Calculations on ordered Sn$_{0.5}$Si$_{2.5}$N$_{4}$ [I$\bar{4}$] with DD-RSH-CAM yield a calculated E$_{gap}$ of 5.37 eV.
With SevenNet-0 (machine-learned potential), we obtain for Mg2CoO3 [Immm] (remark: not the ground state) a V/N of 9.6 Å3/atom.
With SevenNet-l3i5 (machine-learned potential), we obtain for Al$_{4}$CN$_{2}$Se [I$\bar{4}$2m] a stiffness matrix element C44 of 88.71 GPa, a ν$_{H}$ of 0.305, a polycrystalline longitudinal sound velocity of 7.788 km s⁻¹, an isotropic aggregate V$_{S}$ of 4.122 km s⁻¹ and a Debye temperature from elastic wave velocities of 580.1 K.
With DFT (LDA), we obtain for RbVN$_{2}$ [Fd$\bar{3}$m] a V/N of 16.7 Å3/atom.
Calculations on ordered Sr$_{0.5}$Ca$_{0.5}$P$_{2}$ [C2] (at 2 GPa) with DFT (PBEsol) (remark: doubtful: the k-mesh, or the interpolation on it, may be too coarse) yield a near-Fermi-level density of states (DOS, window half-width ≈ 0.2 eV) of 0.260 states/eV per atom.
Calculations on A15 Mo$_{3}$Al [Pm$\bar{3}$n] (+2% uniaxial strain along [111]) with DFT (LDA) yield a near-Fermi-level density of states (DOS, window half-width ≈ 0.2 eV) of 0.467 states/eV per atom, a strain-induced change in total energy of 5.242 meV per atom and a σ (uniaxial, tension positive) of 5.550 GPa.
Calculations on Al$_{4}$NbC$_{5}$ [I4/m] with SevenNet-l3i5 (machine-learned potential) yield a Hill shear modulus of 77.42 GPa, an E$_{VRH}$ of 206.8 GPa, a stiffness matrix element C11 of 298.3 GPa, a stiffness matrix element C12 of 150.4 GPa, a stiffness matrix element C13 of 165.6 GPa and a stiffness matrix element C33 of 329.1 GPa.
Calculations on Al$_{4}$B$_{3}$P$_{3}$As$_{4}$ [R3m] (-0.75% uniaxial strain along [0001]) with DFT (PBEsol) yield a hole eff. mass (directional harmonic avg.) of 0.277 m0, a strain-induced change in total energy of 0.674 meV per atom and a σ (uniaxial, tension positive) of -1.594 GPa.
With hybrid DFT (HSE06), we obtain for Ca$_{4}$Cu$_{3}$Zn [Pmm2] (remark: doubtful: it includes the strain energy of another functional's geometry) a ΔH$_{f}$ of -0.13 eV/atom.
Calculations on MoCu$_{3}$S$_{4}$ [Imm2] with DFT (r2SCAN) yield a calculated E$_{gap}$ of 0.00 eV.
Calculations on NaSnAs [R-3m] with r2SCAN+rVV10 yield a V/N of 25.3 Å3/atom.
With DFT (r2SCAN), we obtain for ScGe3O6H3 [R3m] a calculated E$_{gap}$ of 2.23 eV.
With DFT (r2SCAN), we obtain for Ni$_{8}$PdAuSn$_{2}$ [P$\bar{1}$] (at 5 GPa) a near-Fermi-level density of states (DOS, window half-width ≈ 0.4 eV) of 1.209 states/eV per atom.
With HISS, we obtain for ordered SrZr$_{0.5}$Ti$_{0.5}$O$_{3}$ [Fm$\bar{3}$m] (remark: doubtful) a hole eff. mass (directional harmonic avg.) of 1.143 m0.
Calculations on Sr$_{6}$AgPt [P$\bar{3}$] with DFT (PBEsol) yield a ΔH$_{f}$ of -0.29 eV/atom.
With PET-OMat-S (machine-learned potential), we obtain for Sn5Pb4Si3 [P3m1] a lowest optical phonon frequency at Γ (imaginary shown as negative) of 17.07 cm^-1.
As measured, unstrained InSe (P63/mmc) has a band gap of 1.27 eV (300 K, optical absorption). With evGW@r2SCAN, we obtain for beta-indium monoselenide (-1% uniaxial strain along [0001]) a calculated minimum direct energy gap of 1.433 eV.
With HSE12s, we obtain for Ti$_{2}$FePd$_{9}$ [P4/mmm] (+4.5% shear strain between [001] and [100]) a calculated E$_{gap}$ of 0.00 eV.
Calculations on Fe$_{6}$GaGe$_{2}$ [P$\bar{6}$2m] with MACE-MPA-0 (machine-learned potential) (remark: without LO-TO splitting) yield a maximum zone-center phonon frequency (no LO-TO splitting) of 264 cm^-1.
With DFT (r2SCAN), we obtain for Mg$_{2}$Cu$_{3}$Ge [P6$_{3}$/mmc] a ΔH$_{f}$ of -0.22 eV/atom.
Calculations on TaSnS$_{4}$ [P$\bar{6}$m2] with rev-vdW-DF2 yield a calculated E$_{gap}$ of 0.00 eV.
With rVV10+U, we obtain for SmAgAuGa$_{2}$ [P4/nmm] a calculated E$_{gap}$ of 0.00 eV.
Calculations on Ag$_{3}$AsSe$_{4}$ [P$\bar{4}$3m] with DFT (PBEsol) yield a V/N of 25.3 Å3/atom.
As measured, NaTaO3 (orthorhombic perovskite, Pnma) has a band gap of 4.0 eV. With HSE06@PBE, we obtain for cubic sodium tantalum oxide [Pm$\bar{3}$m] a calculated minimum direct energy gap of 4.858 eV.
With DFT (PBEsol), we obtain for Cr$_{7}$Ga$_{3}$ [C2/m] (+1.5% uniaxial strain along [010]) (remark: doubtful) a d$_{max}$ from Cr to its first coordination shell of 3.123 Å and an avg. transverse strain ε$_{T}$ of -0.381 %.
Calculations on Hf$_{3}$Sc$_{3}$Ru$_{4}$Ir$_{2}$ [P4/mmm] with r2SCAN+rVV10 yield a V/N of 16.5 Å3/atom.
With DSH, we obtain for Ag2N2C2SO [Pm] a calculated minimum direct energy gap of 4.735 eV.
Calculations on RuPt$_{2}$Ni$_{2}$Si$_{5}$ [P4mm] with DFT (PBEsol) yield a density of 9.906 g/cc, a ⟨d$_{NN}$⟩ of 2.505 Å, a lattice parameter a of 3.000 Å, a unit-cell edge length c of 13.96 Å and a mean Si-site bond distance (CN = 14) of 2.708 Å.
With rVV10, we obtain for TiWS$_{2}$Se$_{2}$ [P$\bar{3}$m1] (remark: without LO-TO splitting) a maximum zone-center phonon frequency (no LO-TO splitting) of 388 cm^-1.
Calculations on MgCuSTe [P4/mmm] with DFT (PBEsol) yield a reflectance R at λ = 589 nm of 16.99 %, a RI at 589 nm of 2.001, an imaginary refractive index (589 nm) of 0.797, a RI at 193 nm of 2.039 and an imaginary refractive index (193 nm) of 2.041.
With PBEsol+DMFT, we obtain for MoSn$_{2}$S$_{2}$Se$_{4}$ [P3m1] (at 3 GPa) a calculated E$_{gap}$ of 0.00 eV.
Calculations on Ni$_{6}$Zn$_{2}$N [P4/mmm] with DFT (PBEsol) yield a V/N of 10.5 Å3/atom.